First-principles data

Crystal	Space group	Case	Theory	Remark	Result	experiment
NbCo2Al	#123	-	PBE	-	second-order elastic constant C13 144.9 GPa; second-order elastic constant C33 292.0 GPa; second-order elastic constant C44 114.7 GPa; directionally averaged bare plasma frequency 5.172 eV; Drude plasma frequency for light polarized in the basal plane 5.152 eV; ω_p ∥ c 5.211 eV	-
FeCo3B2	#42	-	PBE	-	DOS near E_F (about ±0.2 eV) 0.990 states/eV per atom; spin polarisation near the Fermi level -49.62 %; largest single-site spin moment (m_max) 2.149 μ_B	-
WMoSi4	#3	-2.4% biaxial strain in the (001) plane	PBEsol	-	energy relative to the unstrained structure 26.72 meV atom⁻¹; mean in-plane normal stress in the tension-positive convention -13.78 GPa	-
GeSb2Te4	#119	-	PBEsol	-	volume per atom 30.7 Å³/atom	-
Sb2FeGaO6	R3	-4.5% biaxial strain in the (0001) plane	PBE	-	relative change in the (0001) interplanar spacing 1.030 %	-
La2AsN	#123	-	PET-OMat-S (machine-learned potential)	-	volume per atom 24.7 Å³/atom	-
NaBiS2	#141	-	PBE	-	volume per atom 23.9 Å³/atom	-
Co3Fe	#166	-	WC	-	DOS near E_F (about ±0.2 eV) 1.140 states/eV per atom; average Fermi velocity 2.915 10⁵ m/s; spin polarisation near the Fermi level -43.67 %; largest single-site spin moment (m_max) 2.212 μ_B	-
In2GaAlO6	#187	-0.5% biaxial strain in the (0001) plane	PBE	-	relative change in the (0001) interplanar spacing 0.446 %	-
Pb3ZnSSe3	R3m	-	PBE	-	conduction-band effective mass 0.32 m₀	-
GeSi4C5	#160	+3% biaxial strain in the (0001) plane	PBE	-	direction-averaged hole mass m_h (harmonic mean) 0.532 m₀; energy relative to the unstrained structure 31.21 meV atom⁻¹; mean in-plane normal stress in the tension-positive convention 14.56 GPa	-
SbGaS3	#161	at 0.5 GPa	PBEsol	-	a 6.627 Å; c-axis length 16.86 Å; density 4.471 g/cm³; average distance from the Sb site to its 6 nearest neighbors 2.736 Å	-
alpha-MgCl2	-	at 4 GPa	PBE+D3(BJ)	-	static relative permittivity 5.4	-
rock-salt GeTe	-	-	PBE	-	theoretical minimum direct band gap 0.389 eV	-
BiInH6	#123	P4/mmm order with 33% unlike pairs	MACE-MPA-0 (machine-learned potential)	-	ΔE relative to the Fm-3m configuration 21.25 meV atom⁻¹	-
SnSb2Te4	-	2D sheet, +3% biaxial strain in its plane	LDA	-	direction-averaged hole mass m_h (harmonic mean) 0.391 m₀; energy relative to the unstrained structure 12.04 meV atom⁻¹; average in-plane stress (tensile positive) 2.948 N/m	-
TiVO4	#65	on the lattice of TiNbO4	PBEsol	-	DOS near E_F (about ±0.2 eV) 0.514 states/eV per atom; spin polarisation near the Fermi level 99.83 %; largest single-site spin moment (m_max) 0.961 μ_B	-
cubic perovskite SrTiO3	-	-1.5% biaxial strain in the (001) plane	GW (G0W0 from PBE)	-	theoretical bandgap 3.22 eV	unstrained SrTiO3 (Pm-3m): band gap = 3.1 eV (powder, diffuse reflectance)
NiFe	Pmm2	-	PBE	-	DOS near E_F (about ±0.2 eV) 0.823 states/eV per atom; spin polarisation near the Fermi level -60.15 %; largest single-site spin moment (m_max) 2.678 μ_B	NiFe (alloy, Fm-3m): ordered moment = 2.6 μB (for Fe, neutron diffuse scattering)
2H-WSe2	P63/mmc	-1.2% uniaxial strain along [0001]	GFN1-xTB (tight binding)	-	volume per atom 18.7 Å³/atom	unstrained WSe2 (P63/mmc): volume = 20.26 Å³/atom (diffraction)
Hf2Rh	#140	+2% biaxial strain in the (100) plane	PBEsol	-	DOS near E_F (about ±0.2 eV) 1.148 states/eV per atom; energy relative to the unstrained structure 1.677 meV atom⁻¹; mean in-plane normal stress in the tension-positive convention 1.417 GPa	-
Ti2C	#166	-	PBEsol	without LO-TO splitting	maximum zone-center phonon frequency (no LO-TO splitting) 655 cm-1	-
GaBPSb	R3m	-	PBEsol+D3(BJ)	without LO-TO splitting	maximum zone-center phonon frequency (no LO-TO splitting) 714 cm-1	-
zinc-blende GaSb	-	+1.6% uniaxial strain along [001]	PBEsol	without LO-TO splitting	maximum zone-center phonon frequency (no LO-TO splitting) 220 cm-1	unstrained GaSb (zinc blende, F-43m): highest zone-centre phonon = 225.6 cm⁻¹ (Raman scattering)